DFT results

According to PBE, CoZnO2 in P-4m2 (remark: doubtful) has a DOS near EF (about ±0.4 eV) of 0.126 states/eV per atom.
Experiment gives unstrained Li3Sb (β, Fm-3m) a band gap of 1.25 eV. At the GW (G0W0 from PBEsol) level, Li3Sb (lithium antimonide) in Fm-3m ((111)-plane biaxial strain: +2.4%, cell clamped out of plane) shows a calculated electronic band gap of 1.21 eV.
At the PBEsol level, Lu2CoAl8 in P4/mmm (at a pressure of 6 GPa) shows a volume strain εV of -5.388 %.
As measured, BaTiO3 (P4mm) has a volume of 12.81 Å³/atom (298 K, diffraction). At the PET-OMat-S+D3(BJ) (machine-learned potential) level, tetragonal BaTiO3 in P4mm shows an average volume per atom of 13.1 Å³/atom.
According to HSEsol, TlCu2TaS4 in Ama2 ((001)-plane biaxial strain: +2.4%) has a calculated electronic band gap of 2.73 eV.
According to WC, Zn3AlPAs2 in P-6m2 has a calculated electronic band gap of 0.00 eV.
According to revPBE, a two-dimensional crystal of CoCl2 (cobalt dichloride) has a formation energy from the elements of -0.64 eV atom⁻¹.
According to PBEsol, a sheet of HfSSe (+2.4% biaxial strain in its plane) has an energy relative to the unstrained structure of 11.97 meV per atom and an average in-plane stress (tensile positive) of 2.034 N/m.
According to AM05, ordered Hf0.25Zr0.25Ti0.5O2 in Cmm2 (-1% uniaxial strain parallel to [100]) has a harmonic mean of the directional hole effective masses of 2.059 mₑ.
According to revPBE, matlockite-type SrFCl in P4/nmm (-1.2% biaxial strain in the (001) plane) has a me* of 0.56 mₑ.
At the PBEsol level, W4CrN5 in I4/m (at a pressure of 3 GPa) (remark: doubtful) shows an electron spin polarization in an energy window around EF of 21.38 %.
At the PET-OMat-S (machine-learned potential) level, wurtzite magnesium telluride (input geometry: Cmc2_1, No. 36) shows a ΔE relative to the WZ phase of 0.00 meV per atom.